Calculated properties

* β-HgS: HSE06 hybrid DFT computed band gap 0.36 eV [experimental value: HgS (F-43m): optical gap = 0.54 eV (film, absorption edge from transmission and reflection)]
* Rh2H3 (rhodium hydride) in R3m: r2SCAN meta-GGA average volume per atom 7.6 Å³/atom